Computed values

r2SCAN meta-GGA gives a Ti_Hf center (site 2 of 2) in Hf2TaSnS8 (space group P3m1) (substitution level 1/8) a mean density of states in a window of roughly ±0.4 eV centred on EF of 0.208 states/eV per atom. HSE03 gives the (0 1 0) facet of Pt6Ge3Si (space group Amm2) (film thickness 3.5 Å) an ionization potential of 5.08 eV. HSE12s gives the (0 1 0) facet of Pd5Au (space group C2/m) (film thickness 12.4 Å) (remark: doubtful) a mean density of states in a window of roughly ±0.2 eV centred on EF of 1.217 states/eV per atom. DFT (PBEsol) predicts that ScPtO4 (space group P-1) has a mean density of states in a window of roughly ±0.4 eV centred on EF of 0.505 states/eV per atom. HSE06 hybrid DFT predicts that a P_S center in a sheet of Cu2VS4 (substitution level 1/16) has a mean density of states in a window of roughly ±0.4 eV centred on EF of 0.241 states/eV per atom. r2SCAN meta-GGA gives a V_Ga^0 center (site 1 of 4) in Ga4Al2N5P (space group Cm) (vs. pure elements, 36 atoms/cell) a defect formation enthalpy ΔHf of 5.82 eV. r2SCAN+SOC gives the (1 0 1) facet of Pd4Te (space group P-421c) (film thickness 7.9 Å) a vacuum work function of 4.40 eV. HSE06 hybrid DFT predicts that an In_Cd center (site 1 of 3) in Mg2Cd3Te5 (space group Cm) (substitution level 1/9) has a calculated largest spacing between adjacent energy levels near the Fermi level of 1.729 eV and a calculated E_gap (HOMO-LUMO) of 0.000 eV. Experiment gives Cd0.6Mg0.4Te (alloy, F-43m) a band gap of 2.35 eV (film, 5 K). OFR2 gives a V_Ga^0 center in Ag9Ga2Sn (space group P4/mmm) (vs. pure elements, 24 atoms/cell) (remark: doubtful: it includes the strain energy of another functional's geometry) a defect formation enthalpy ΔHf of 0.61 eV. PET-OMat-S (machine-learned potential) predicts that Ta3NbC5 (space group Cm) has a ΔEf of -0.19 eV/atom. PET-MAD-S 1.6 (machine-learned potential) predicts that IrRh5Al8 (space group P2/m) has a transverse sound velocity vt of the polycrystalline aggregate of 3.087 km s⁻¹ and a θD^el of 419.6 K. HSE06 hybrid DFT gives V2MoMn (space group Fm-3m) a mean density of states in a window of roughly ±0.4 eV centred on EF of 0.517 states/eV per atom.